crystal  symmetry  system  theory  remark  result  experimental value
quaternary Heusler CrFeCoGe  F-43m  -  GGA-PBEsol  -  incompressibility 242 GPa  -
PtS2  Fd-3m  -  r²SCAN  -  atomic volume 20.8 Å^3/atom  PtS2 (P-3m1): volume = 18.26 Å³/atom (diffraction)
Ga4Al3P7  Imm2  neutral Al vacancy (site 2 of 2), 28-atom cell, from the pure elements  SevenNet-0 (machine-learned potential)  -  energy of formation 3.52 eV  -
Hf5TiN6  R32  sodium substituting for hafnium (site 1 of 2), substitution level 1/20  HSE  -  substitution energy E_sub 2.85 eV  -
NiHfAs2(001) surface  Pnma  6.5 Å slab  GGA-PBEsol  -  E_vac − EF 4.91 eV  -
MgSc2Au4In  R-3m  neutral missing indium atom, 32 atoms/cell  r2SCAN+SOC  -  electronic density of states near the Fermi level (within about 0.4 eV) 0.460 states/eV per atom  -
Cu4HfZrTe6  Cm  -  MACE-MPA-0 (machine-learned potential)  -  aggregate shear-wave velocity VS 1.614 km/s; θD from the mean sound velocity 181.1 K  -
wurtzite-stannite Ag2ZnGeS4  -  -  GGA-PBEsol  -  computed band-gap energy 0.63 eV  Ag2ZnGeS4 (tetragonal, I-42m): band gap = 2.5 eV
Cs5F4Cl  C2/m  -  HISS  doubtful  hole effective mass (harmonic mean over directions) 6.256 m_e  -
Cu3Si2(10-11) surface  R-3m  9.3 Å slab  vdW-DF-C09  -  computed band-gap energy 0.00 eV  -
V2CdBr6  C2/m  atomically thin sheet, 1L nanosheet  r2SCAN+D3(BJ)  not the ground state  valence band maximum below the vacuum level 5.36 eV  -
HfPtSi  P21/m  -  GGA-PBEsol  -  atomic volume 15.8 Å^3/atom  HfPtSi (Pnma): volume = 15.91 Å³/atom (diffraction)
YSc4Hf  Amm2  -  SevenNet-l3i5 (machine-learned potential)  -  formation energy per atom 0.04 eV atom⁻¹  -
MgCdZnO3  P2/m  neutral magnesium antisite on the zinc site (site 1 of 2), 24 atoms/cell  HSE  -  computed widest band gap in the vicinity of the Fermi level 2.223 eV; computed HOMO-LUMO gap 2.223 eV  -
NbWIrO9  P3  neutral tungsten self-interstitial, 36 atoms/cell  r²SCAN  -  electronic density of states near the Fermi level (within about 0.4 eV) 0.384 states/eV per atom  -
Sc3Pt2Ga3  -  slab model of the (10-10) surface, roughly 12 angstroms thick, using the ordered phase's crystallographic axes, outermost platinum atoms replaced by palladium  HISS  -  computed band-gap energy 0.00 eV  -
Ti4Fe3RuAl8  P-43m  -  SCAN  -  hole effective mass (harmonic mean over directions) 0.731 m_e  -
InAlPSb(010) surface  Cc  17.0 Å slab  HSE  -  computed direct band gap 1.831 eV  -
CrB4  Immm  -  r²SCAN  -  lattice constant a 2.848 Å; unit cell dimension b 4.733 Å; lattice parameter c 5.461 Å; crystal density 4.297 g/cm³; mean nearest-neighbor separation 1.796 Å; mean nearest-neighbour (NN) distance of chromium for a coordination number of 12 2.162 Å  a = 2.866, b = 4.744, c = 5.477 Å (diffraction, on the paper's own axes); CrB4 (orthorhombic, Pnnm): density = 4.25 g/cm³
zinc-blende BePo(110) surface  -  10.3 Å slab  LAK  doubtful: it includes the strain energy of another functional's geometry  γ_surf 0.35 J m-2  -
K2GeF6  Fm-3m  (110) surface, 5.8 Å film  HSE  -  computed direct band gap 8.588 eV  -
LaRh2Si2  I4/mmm  -  r2SCAN-L  doubtful: it includes the strain energy of another functional's geometry  formation energy per atom -1.03 eV atom⁻¹  -
ZrMoGe(001) surface  Pnma  8.3 Å slab  HSE12s  -  electronic density of states near the Fermi level (within about 0.2 eV) 0.572 states/eV per atom  -
Sr3Pd4Sb4  Immm  neutral strontium self-interstitial, 33 atoms/cell  MS-PBEl  -  electronic density of states near the Fermi level (within about 0.4 eV) 0.429 states/eV per atom  -